DFT-PBEsol gives CuCdInO3 [P3m1] (at 20 GPa) a density of states within about 0.2 eV of the Fermi energy of 0.262 states/eV per atom.
DFT-PBE gives NaScF4 [R-3m] (remark: doubtful) a directionally averaged hole effective mass (harmonic mean) of 2.694 mₑ.
DFT-r2SCAN gives Fe4O3F5 [Amm2] a computed bandgap energy of 0.00 eV.
DFT-PBEsol predicts that Ti2TaNbN4 [R3m, No. 160] (biaxially strained by +0.8% in the (0001) plane) has a density of states within about 0.2 eV of the Fermi energy of 0.434 states/eV per atom, a strain energy of 1.677 meV per atom and a half-trace of the in-plane stress tensor (compression negative) of 3.447 GPa.
PET-OMat-S (machine-learned potential) predicts that MnPtSb [P4/nmm] has an energy relative to the F-43m ordering of 228.2 meV per atom.
SevenNet-l3i5 (machine-learned potential) predicts that Ag3NO4 [P-43n, No. 218] has a cell volume per atom of 13.1 Å^3/atom.
MACE-MPA-0 (machine-learned potential) gives GaAlSe3 [Cm] a lowest optical phonon frequency at Γ (imaginary shown as negative) of 54.61 cm⁻¹.
DFT-HSE06 gives α-BeI2 [Ibam] a computed minimum vertical band gap of 4.929 eV.
PBE+U gives Ag2NiGe2O6 [Fdd2, No. 43] an a of 7.408 Å, a b lattice parameter of 22.60 Å and a unit-cell parameter c of 7.705 Å.
In the lab, unstrained CuAlCl4 (P-42c) shows an optical gap of 4.3 eV (powder, diffuse reflectance edge). DFT-HSE06 gives CuAlCl4 [P-42c] (+3% shear strain between [001] and [110]) a computed bandgap energy of 4.50 eV.
DFT (LDA) gives ordered Ge0.5Si0.5O2 [Cmmm, No. 65] (biaxially strained by +2% in the (001) plane) a me* of 0.34 mₑ.
DFT-PBEsol gives Li7Mg [P-6m2, No. 187] (biaxially strained by +0.8% in the (0001) plane) a computed bandgap energy of 0.00 eV.
DFT-PBEsol predicts that Al3SbAs2 [I-4m2, No. 119] has a cell volume per atom of 24.9 Å^3/atom.
DFT-PBE predicts that YAlN2 [R-3m] has a me* of 0.32 mₑ.
When MnAs (P63/mmc) is measured, the band gap is 0 eV (metallic, no gap). LAK predicts that MnAs [Pnma, No. 62] has a computed bandgap energy of 0.00 eV.
DFT-PBE gives ordered La5Ge1.5Si1.5 [P-62m, No. 189] (keeping the Y10Ge3Si3 lattice) a computed bandgap energy of 0.00 eV.